Crystal, System, expt., Functional, Volume [Å³ per atom]
L12 GaPt₃, +4.5% strain applied along the [001] axis, unstrained GaPt3 (P4/mbm): volume 14.76 Å³/atom (diffraction), PBE, 15.5